Simulation summary

Q: What does PBEsol give for Cd3 Mg1 O4 (Amm2, No. 38)?
A: The formation energy is -1.4 eV atom⁻¹.

Task: estimate the PBEsol result for ZrN (P63/mmc) (-1.6% biaxial strain in the (0001) plane).
Answer: strain perpendicular to the (0001) plane 0.861 %

Q: What does PET-OMat-S (machine-learned potential) give for cubic calcium titanium oxide?
A: The bulk modulus B is 174 GPa.
As measured, CaTiO3 (Pnma) has a bulk modulus of 179 GPa.

Q: What does r2SCAN give for Nb4AlTe8 (F-43m) (remark: doubtful)?
A: The electronic density of states near the Fermi level (within about 0.4 eV) is 0.487 states/eV per atom.

Q: What does PBEsol give for a 2D sheet of Al1 I2 Pd5 (+0.75% in-plane uniaxial strain perpendicular to the shortest lattice vector)?
A: The electronic density of states near the Fermi level (within about 0.2 eV) is 0.351 states/eV per atom, the strain energy per atom is 0.259 meV per atom and the 2D uniaxial stress σ (positive in tension) is 0.579 N/m.

Q: What does PBE give for tetrataenite (NiFe) (biaxially strained by +0.5% in the (001) plane)?
A: The volume per atom is 11 Å3/atom.
When unstrained NiFe (P4/mmm) is measured, the volume is 11.49 Å³/atom (diffraction).

Q: What does revTPSS give for Sn (R-3)?
A: The electronic density of states near the Fermi level (within about 0.2 eV) is 0.189 states/eV per atom.

Q: What does PBE give for CaSO$_4$ (calcium sulphate) (F$\bar{4}$3m, No. 216)?
A: The lowest Γ-point phonon frequency excluding acoustic modes (imaginary reported as negative) is -29.94 cm⁻¹.